Simulation summary

formula	symmetry	system	method	volume [Å³/atom]	measured
Cu2ZnSnS4	I-42m	+2.25% uniaxial strain along [110]	DFT-HSE06	20	unstrained Cu2ZnSnS4 (I-4): volume 20.02 Å³/atom (293 K, diffraction)
Mn3Sn2	Pnma	-1.5% biaxial strain in the (001) plane	PET-OMat-S (machine-learned potential)	17	-
Ti2Co3Zn	P-3m1, No. 164	-	SevenNet-0 (machine-learned potential)	13	-
TiSnPtS6	P3m1, No. 156	-	rev-vdW-DF2	20	-